NaP$_{3}$O$_{4}$Br$_{2}$ (Amm2) / DFT-HSE06 / calculated smallest direct gap: 2.110 eV / hole mass (harmonic mean over directions): 0.699 m_e
MgHgSe2 (Cc) / PBEsol+D3(BJ) (remark: doubtful: it includes the strain energy of another functional's geometry) / energy relative to the Cm order: 0.948 meV/atom
CuIn$_{3}$P$_{2}$Te$_{2}$ (P$\bar{4}$m2) / PET-MAD-S 1.6+D3(BJ) (machine-learned potential) / formation energy: -0.34 eV per atom
CdSbP (C2) / DFT-r2SCAN / formation energy: -0.06 eV per atom
α-NiS (P6$_{3}$/mmc), biaxial ε$_{∥}$ = -2.25%, (0001) plane / DFT-PBEsol / volume: 12.5 Å³ per atom [experimental value: unstrained NiS (P63/mmc): volume 13.60 Å³/atom (diffraction)]
NbWGe$_{2}$Si$_{2}$ (C2/m) / DFT-PBEsol / formation energy: -0.36 eV per atom
wurtzite CdTe (P6$_{3}$mc), sheared by +4.5% between the [0001] and [11$\bar{2}$0] axes / DFT-r2SCAN / mean electron effective mass: 0.09 electron masses [experimental value: unstrained CdTe (phase not stated): electron mass 0.096 m_e (conduction band minimum at k=0)]
BaCu2O3 (Cmmm) / DFT-r2SCAN (remark: doubtful: it includes the strain energy of another functional's geometry) / formation energy: -1.41 eV per atom
Hf$_{2}$Ir$_{2}$Co$_{2}$InSn (P$\bar{4}$m2) / PET-OMat-S (machine-learned potential) (remark: without LO-TO splitting) / highest zone-center phonon frequency: 188 cm⁻¹
Cs2PtTe2 (Immm) / DFT (LDA) (remark: doubtful: it includes the strain energy of another functional's geometry) / formation energy: -0.85 eV per atom
In$_{6}$PAs$_{5}$ (C222), biaxial ε$_{∥}$ = +1%, (100) plane / SOGGA11 / energy relative to the unstrained cell: 0.829 meV/atom / mean in-plane stress, positive in tension: 0.494 GPa
CuHg$_{2}$GaSe$_{4}$ (Cm) / DFT-PBEsol / formation energy: -0.30 eV per atom